Simulation summary

* silicon(IV) oxide (SiO2) in I-42d, No. 122: Tersoff (force field) volume 16 Å³/atom; vs measured: SiO2 (P3121): volume 12.58 Å³/atom (diffraction)
* PdAu2Cu9 in P-3m1: DFT-PBEsol volume 13 Å³/atom
* A15 Ta3Au, ε_biax = +0.5% in the (001) plane: TM volume 18 Å³/atom; vs measured: unstrained Ta3Au (Pm-3n): volume 17.78 Å³/atom (diffraction)
* TiVNb6 in P4/mmm, No. 123: PET-MAD-S 1.6 (machine-learned potential) volume 18 Å³/atom
* half-Heusler ErPdSb: DFT-r2SCAN volume 23 Å³/atom
* LiInZrSe3 in P21/m, No. 11: r²SCAN+rVV10 volume 25 Å³/atom
* CaFeOS in P21, No. 4: DFT-PBEsol volume 17 Å³/atom; vs measured: CaFeOS (P63mc): volume 17.29 Å³/atom (293 K, diffraction)
* Sr2TiSnO6 in I4/m, No. 87: PBEsol+U volume 13 Å³/atom
* L12 NbCo3: DFT-HSE06 volume 11 Å³/atom
* Zr3ZnIn2 in P4/mmm: DFT (LDA) volume 20 Å³/atom
* vacancy-ordered double perovskite cesium hexaiodotellurate(IV): DFT-PBEsol volume 43 Å³/atom
* LaLuY2O6 in Pm, No. 6, uniaxial strain ε = -0.5% along [100]: DFT-PBEsol volume 14 Å³/atom
* Rh3NiGa2 in Cmmm: DFT-PBEsol volume 13 Å³/atom
* Pd in Fm-3m, +0.8% uniaxial strain along [111]: EAM (force field) volume 15 Å³/atom; vs measured: unstrained Pd (Fm-3m): volume 14.75 Å³/atom (diffraction)
* MgHg2Zn2Se5 in I-4m2: DFT (LDA) volume 25 Å³/atom
* TiAs2O6Br2 in P-3: SevenNet-0+D3(BJ) (machine-learned potential) volume 17 Å³/atom